DFT results

TiN (Fm-3m), same cell size and shape as ZrN by PET-MAD-S 1.6 (machine-learned potential) → speed of sound (longitudinal, polycrystalline) 6.770 km s⁻¹, S-wave velocity of the polycrystalline material 4.301 km s⁻¹, Debye temperature (elastic) 612.3 K; vs expt.: unstrained TiN (B1, Fm-3m): Debye temperature = 636 K (calorimetric, computed per mole of metal atoms only, low-temperature specific heat)
LiPbH3 (Pm-3m), same cell size and shape as LiBaH3 by LDA → speed of sound (longitudinal, polycrystalline) 3.169 km s⁻¹, S-wave velocity of the polycrystalline material 2.004 km s⁻¹, Debye temperature (elastic) 287.8 K
Fe7W (Im-3m) by EAM (force field) → speed of sound (longitudinal, polycrystalline) 5.776 km s⁻¹, S-wave velocity of the polycrystalline material 3.072 km s⁻¹, Debye temperature (elastic) 445.3 K
zinc-blende CdTe (F-43m) by PET-OMAD-S (machine-learned potential) → speed of sound (longitudinal, polycrystalline) 3.170 km s⁻¹, S-wave velocity of the polycrystalline material 1.514 km s⁻¹, Debye temperature (elastic) 156.0 K; vs expt.: longitudinal speed of sound = 3.35 km/s (zincblende), transverse speed of sound = 1.7 km/s (zincblende, 300 K), Debye temperature = 160 K (calorimetric, limit T to 0 K)
TaPtSi (F-43m) by MACE-MPA-0 (machine-learned potential) → speed of sound (longitudinal, polycrystalline) 4.640 km s⁻¹, S-wave velocity of the polycrystalline material 1.200 km s⁻¹, Debye temperature (elastic) 156.7 K; vs expt.: TaPtSi (Pnma): Debye temperature = 318 K (polycrystal, calorimetric, low-temperature specific heat)
Ba2Ta2O7 (Fd-3m) by PBE → speed of sound (longitudinal, polycrystalline) 5.989 km s⁻¹, S-wave velocity of the polycrystalline material 3.419 km s⁻¹, Debye temperature (elastic) 458.6 K
rock-salt PbSe (Fm-3m) by PET-OMAD-S (machine-learned potential) → speed of sound (longitudinal, polycrystalline) 3.023 km s⁻¹, S-wave velocity of the polycrystalline material 1.606 km s⁻¹, Debye temperature (elastic) 175.0 K; vs expt.: longitudinal speed of sound = 3200 m/s (300 K, ultrasonic pulse-echo), transverse speed of sound = 1760 m/s (NaCl type), Debye temperature = 144 K
Sr2FeOsO6 (Fm-3m) by PET-OMat-S (machine-learned potential) → speed of sound (longitudinal, polycrystalline) 6.038 km s⁻¹, S-wave velocity of the polycrystalline material 3.368 km s⁻¹, Debye temperature (elastic) 480.7 K
Mn2PtNi (P4/mmm) by RPBE (remark: not the ground state; doubtful: it relaxed to a cell whose proportions differ from the given one's by over 8%) → speed of sound (longitudinal, polycrystalline) 4.689 km s⁻¹, S-wave velocity of the polycrystalline material 2.461 km s⁻¹, Debye temperature (elastic) 336.9 K
Zr3VC4 (Pm-3m) by SevenNet-0 (machine-learned potential) → speed of sound (longitudinal, polycrystalline) 8.359 km s⁻¹, S-wave velocity of the polycrystalline material 4.789 km s⁻¹, Debye temperature (elastic) 685.3 K
Al5Co3 (Im-3m) by MACE-MPA-0 (machine-learned potential) → speed of sound (longitudinal, polycrystalline) 6.896 km s⁻¹, S-wave velocity of the polycrystalline material 3.633 km s⁻¹, Debye temperature (elastic) 522.5 K
rocksalt ScP (Fm-3m) by PET-OMAD-S (machine-learned potential) → speed of sound (longitudinal, polycrystalline) 7.162 km s⁻¹, S-wave velocity of the polycrystalline material 4.150 km s⁻¹, Debye temperature (elastic) 522.7 K
half-Heusler YPdBi by revPBE → speed of sound (longitudinal, polycrystalline) 3.733 km s⁻¹, S-wave velocity of the polycrystalline material 2.019 km s⁻¹, Debye temperature (elastic) 226.9 K
SiSn (P6_3/mmc) by PBEsol → speed of sound (longitudinal, polycrystalline) 4.298 km s⁻¹, S-wave velocity of the polycrystalline material 2.107 km s⁻¹, Debye temperature (elastic) 251.9 K
Nowotny–Juza LiZnP, same cell size and shape as LiZnAs by MACE-MPA-0 (machine-learned potential) → speed of sound (longitudinal, polycrystalline) 4.962 km s⁻¹, S-wave velocity of the polycrystalline material 3.078 km s⁻¹, Debye temperature (elastic) 386.3 K
Ti3Cu (Pm-3n) by PET-OMat-S (machine-learned potential) → speed of sound (longitudinal, polycrystalline) 5.964 km s⁻¹, S-wave velocity of the polycrystalline material 3.334 km s⁻¹, Debye temperature (elastic) 442.7 K
Li3Pb (Fm-3m), same cell size and shape as Li3Ge by PET-OMAD-S (machine-learned potential) → speed of sound (longitudinal, polycrystalline) 3.672 km s⁻¹, S-wave velocity of the polycrystalline material 1.891 km s⁻¹, Debye temperature (elastic) 257.4 K
L12 LaSn3 by LDA → speed of sound (longitudinal, polycrystalline) 3.807 km s⁻¹, S-wave velocity of the polycrystalline material 2.093 km s⁻¹, Debye temperature (elastic) 234.7 K; vs expt.: Debye temperature = 205 K (calorimetric, experimental value quoted from Bucher et al.)
B2 RhAl (Pm-3m) by MACE-MPA-0 (machine-learned potential) → speed of sound (longitudinal, polycrystalline) 6.547 km s⁻¹, S-wave velocity of the polycrystalline material 3.606 km s⁻¹, Debye temperature (elastic) 502.4 K
CsCl-type ZnRh by PET-OMat-S (machine-learned potential) → speed of sound (longitudinal, polycrystalline) 5.041 km s⁻¹, S-wave velocity of the polycrystalline material 2.604 km s⁻¹, Debye temperature (elastic) 361.9 K
GaAs (Pa-3), same cell size and shape as InAs by PET-OMAD-S (machine-learned potential) → speed of sound (longitudinal, polycrystalline) 3.496 km s⁻¹, S-wave velocity of the polycrystalline material 2.371 km s⁻¹, Debye temperature (elastic) 261.1 K; vs expt.: unstrained GaAs (F-43m): longitudinal speed of sound = 5150 m/s, transverse speed of sound = 3.35 km/s (single crystal, 300 K, piezoelectrically active shear mode); unstrained GaAs (zincblende, F-43m): Debye temperature = 344 K (300 K)
Ti2CrPt (Fm-3m) by PET-OMat-S (machine-learned potential) → speed of sound (longitudinal, polycrystalline) 5.402 km s⁻¹, S-wave velocity of the polycrystalline material 2.781 km s⁻¹, Debye temperature (elastic) 378.0 K
rocksalt InN by PBE → speed of sound (longitudinal, polycrystalline) 5.910 km s⁻¹, S-wave velocity of the polycrystalline material 3.408 km s⁻¹, Debye temperature (elastic) 478.6 K; vs expt.: InN (wurtzite, P63mc): Debye temperature = 660 K (calorimetric, calorimetry)
NbN (Fm-3m) by PBE → speed of sound (longitudinal, polycrystalline) 7.678 km s⁻¹, S-wave velocity of the polycrystalline material 3.999 km s⁻¹, Debye temperature (elastic) 602.7 K; vs expt.: Debye temperature = 363 K (calorimetric, heat capacity); NbN (hexagonal epsilon-NbN, P63/mmc): longitudinal speed of sound = 8.77 km/s (ceramic, 300 K, ultrasonic interferometry), transverse speed of sound = 4.91 km/s (ceramic, 300 K, ultrasonic interferometry)
Ge5Si9 (Cm) by GFN1-xTB (tight binding) → speed of sound (longitudinal, polycrystalline) 6.487 km s⁻¹, S-wave velocity of the polycrystalline material 3.603 km s⁻¹, Debye temperature (elastic) 421.2 K
SrB6 (Pm-3m) by PBE → speed of sound (longitudinal, polycrystalline) 9.283 km s⁻¹, S-wave velocity of the polycrystalline material 5.685 km s⁻¹, Debye temperature (elastic) 851.4 K; vs expt.: Debye temperature = 889 K
hcp Ag (P6_3/mmc) by optB88-vdW → speed of sound (longitudinal, polycrystalline) 3.599 km s⁻¹, S-wave velocity of the polycrystalline material 1.644 km s⁻¹, Debye temperature (elastic) 211.1 K; vs expt.: Ag (Fm-3m): transverse speed of sound = 1.61 km/s (isotropic), Debye temperature = 226 K (from elastic constants, T to 0 K); Ag (fcc): longitudinal speed of sound = 3650 m/s (mode not stated in source)
half-Heusler ScPdSb (F-43m) by PET-OMat-S (machine-learned potential) → speed of sound (longitudinal, polycrystalline) 4.898 km s⁻¹, S-wave velocity of the polycrystalline material 2.657 km s⁻¹, Debye temperature (elastic) 316.8 K
ThFe2 (Fd-3m), on the lattice of ThOs2 by r2SCAN (remark: doubtful) → speed of sound (longitudinal, polycrystalline) 3.520 km s⁻¹, S-wave velocity of the polycrystalline material 2.030 km s⁻¹, Debye temperature (elastic) 251.6 K
CsCl-type SiRu (Pm-3m) by r²SCAN+SOC → speed of sound (longitudinal, polycrystalline) 7.179 km s⁻¹, S-wave velocity of the polycrystalline material 3.776 km s⁻¹, Debye temperature (elastic) 543.6 K
ScIn3N4 (Pm-3m) by PBE → speed of sound (longitudinal, polycrystalline) 6.417 km s⁻¹, S-wave velocity of the polycrystalline material 3.693 km s⁻¹, Debye temperature (elastic) 523.1 K
fcc Cu by GFN1-xTB (tight binding) → speed of sound (longitudinal, polycrystalline) 3.583 km s⁻¹, S-wave velocity of the polycrystalline material 1.572 km s⁻¹, Debye temperature (elastic) 219.4 K; vs expt.: longitudinal speed of sound = 5.01 km/s (approximate), transverse speed of sound = 2.27 km/s (298 K), Debye temperature = 343 K (compiled low-temperature limit)